Simulation summary

Compound & Symmetry & System & Theory & Remark & Result & expt. \\
\hline
UCd & P4/mmm & - & PBEsol & without LO-TO splitting & highest Γ-point phonon frequency 150 1/cm & - \\
LaF3 & Pmmn & - & HSE06+BSE & doubtful & E_B of the lowest-lying direct exciton 1.418 eV; optical gap (lowest bright exciton) 7.878 eV; refractive index at 589 nm including excitonic effects 1.669 & LaF3 (P-3c1): refractive index = 1.6 (approximate) \\
ThSi2-type yttrium disilicide & I4₁/amd & (001) plane strained biaxially by +3.6%, remaining dimensions unchanged & PET-OMat-S (machine-learned potential) & - & E(ε) − E(0) 25.27 meV per atom; direction-averaged in-plane stress σ_ip (positive for tension) 5.319 GPa & - \\
Fe₅Ga₄Si & P4/mmm & constrained to the Fe₅Al₄Si lattice & PBEsol+DMFT & - & largest screened d-shell local moment in the paramagnetic phase 0.674 Bohr magnetons; largest instantaneous d-shell magnetic moment 1.796 Bohr magnetons; quasiparticle mass enhancement 1.692 & - \\
KSmS₂ & R3̄m & - & PBEsol & - & volume 26 Å3/atom & volume = 26.78 Å³/atom (293 K, diffraction) \\
germanium monosulfide (GeS) & Imma & under 6 GPa pressure & rev-vdW-DF2 & - & DOS near E_F (about ±0.2 eV) 0.065 states/eV per atom & - \\
CoNiPt₂ & P1̄ & - & r²SCAN & - & DOS near E_F (about ±0.2 eV) 0.773 states/eV per atom; spin polarization P close to the Fermi level -64.01 %; maximum site-projected spin moment 2.209 Bohr magnetons & - \\
Lu2ScNbO7 & Cmcm & - & MACE-MPA-0 (machine-learned potential) & - & volume 13 Å3/atom & - \\
Pb2NbIrO6 & P4/mmm & P4/mmm order with 67% unlike pairs & CHGNet 0.3.0 (machine-learned potential) & - & volume 13 Å3/atom & - \\
VFe2Ni3 & P4/mmm & - & PBEsol & - & enthalpy of formation -0.1 eV per atom & - \\
barium digermanide (BaGe₂) & P6/mmm & - & r²SCAN & - & lattice parameter a 4.483 angstrom; lattice constant c 4.885 angstrom; crystallographic density D_x 5.519 g/cm³; mean nearest-neighbor separation 2.912 angstrom & BaGe2 (orthorhombic BaSi2 type, Pnma): density = 5.14 g/cm³ \\
C₂Cl₄N₃As & Cmcm & - & HSE06+D3(BJ) & - & calculated E_gap 4.2 eV & - \\